{"formula": "monoclinic Au2 Bi1 Ge2 Sb1", "sg": "Pm", "case": "uniaxial [001] strain of +1%", "xc": "DFT (r2SCAN)", "cell parameter a [angstrom]": 5.001, "ρ [g/cc]": 10.57, "average nearest-neighbour interatomic distance [angstrom]": 2.697, "shortest Ge nearest-neighbour distance [angstrom]": 2.605, "maximum first-shell bond length around germanium [angstrom]": 2.656}
{"formula": "monoclinic Ag1 Cl6 K1 P1", "sg": "C2", "xc": "PET-MAD-S 1.6 (machine-learned potential)", "bulk modulus [GPa]": 10}
{"formula": "orthorhombic P2 Zn1", "sg": "Pna21", "xc": "DFT (LDA)", "theoretical smallest valence-to-conduction band gap at the same k-point [eV]": 1.713, "experimental value": "P2 Zn1 (P41212): smallest direct gap 2.46 eV (optical spectra)"}
{"formula": "tetragonal B1 Ca1 Ni3", "sg": "P4mm", "xc": "DFT (r2SCAN)", "electronic density of states near the Fermi level (within about 0.2 eV) [states/eV per atom]": 0.491}